compound	space group	system	functional	remark	result	observed
Hg₂ZnTeS₂	Cm	neutral Hg on the Te site, relative to the pure elements, supercell of 30 atoms	PBE	doubtful	formation enthalpy 1.88 eV	-
TaSiC₂	P6₃mc	neutral Si on the Ta site, calculated in a cell of 32 atoms	revPBE	-	N(E) within ~0.4 eV of E_F 0.323 states/eV per atom	-
MnP-type NiSi	Pnma	Ti substituting for Ni, 1 in 16	PBE	-	N(E) within ~0.4 eV of E_F 0.385 states/eV per atom	-
(112̄0) PbSnS₂ surface	R3̄m	t_film = 6.3 Å	LDA	doubtful: it includes the strain energy of another functional's geometry	specific surface energy 0.77 J/m^2	-
L12 LaPb₃	-	-	PBE	-	V/N 30.9 Å³/atom	volume = 30.16 Å³/atom (diffraction)
CdCuGe	Ima2	Bi dopant on a Ge site, 1-in-8 replacement	PBEsol	-	a-axis length 5.086 Å; b-axis lattice constant 6.365 Å; c 6.307 Å; average distance from the dopant site to its 4 nearest neighbors 2.816 Å; atomic volume change ΔΩ/Ω_0 3.037 %	-
CaBi2	Cmcm	(010) surface, 8.4 Å film	PBEsol	-	WF 3.34 eV	-
KLaTi₂O₆	I4̄2m	-	PBE	doubtful: it includes the strain energy of another functional's geometry	enthalpy of formation -2.97 eV/atom	-
(112̄0) In₂AlAs₃ surface	P3m1	t_film = 6.4 Å	HSE06	-	ionization potential (IP) 5.50 eV	-
ordered In₀.₅Al₀.₅Sb	R3m	-	HSE06@PBE	-	computed energy gap 1.09 eV	-
(101) Zr₂Si surface	I4/mcm	t_film = 8.2 Å	PBE	-	N(E) within ~0.2 eV of E_F 0.854 states/eV per atom	-
SnPtS₂Se₂	C2/m	sheet, 1 ML	LDA	-	computed minimum direct band gap 1.169 eV	-
Rb₄Au₇Sn₂	R3̄m	-	PBE	-	a-axis length 6.956 Å; c 29.55 Å	a = 6.801, c = 29.09 Å (single crystal, single-crystal X-ray diffraction)
ordered NbAs₀.₅P₀.₅	Imm2	-	PW91	doubtful	N(E) within ~0.2 eV of E_F 0.178 states/eV per atom; Fermi velocity averaged over the Fermi surface 3.064 10⁵ m/s	-
SnSb₂Te₄	R3̄m	sheet, 1 ML	rev-vdW-DF2	-	enthalpy of formation -0.13 eV/atom	-
ZrO₂	P4₂/nmc	Nb dopant on a Zr site, 1-in-8 replacement	PBEsol	-	total spin magnetic moment of the cell 1 μ_B; largest on-site spin moment 0.706 μ_B	-